ordered Si0.5Ge0.5 (R-3m, no. 166), -0.75% (0001) biaxial strain
functional: LAK
direction-averaged hole mass mh (harmonic mean): 0.154 m0

thortveitite-type Zn2V2O7
functional: PBE+U
remark: doubtful
direction-averaged hole mass mh (harmonic mean): 2.481 m0

monoclinic InSe (C2/m, no. 12)
functional: PBE+D3(BJ)
direction-averaged hole mass mh (harmonic mean): 0.230 m0
observed: InSe (hexagonal): hole mass = 0.5 m_e (in the basal plane)

cubic CsPbBr3
functional: LDA (VWN)
direction-averaged hole mass mh (harmonic mean): 0.134 m0
observed: CsPbBr3 (Pnma): hole mass = 0.24 m_e (single crystal, angle-resolved photoelectron spectroscopy)

ScGa2AlO6 (Cm), -0.75% biaxial strain in the (100) plane
functional: LAK
remark: doubtful
direction-averaged hole mass mh (harmonic mean): 2.416 m0

SnWO5 (Pm, no. 6), +1% (001) biaxial strain
functional: PBE
remark: doubtful: the gap is so narrow that the bands may be inverted
direction-averaged hole mass mh (harmonic mean): 2.219 m0

ScInSiGeO7 (P1)
functional: r2SCAN+D3(BJ)-ATM
direction-averaged hole mass mh (harmonic mean): 2.119 m0

ordered Ga0.75Al0.25N (Cm, no. 8), +2% (100) biaxial strain
functional: PBE
direction-averaged hole mass mh (harmonic mean): 0.446 m0
strain energy Es: 11.10 meV atom⁻¹
avg. in-plane stress (+ = tension): 7.601 GPa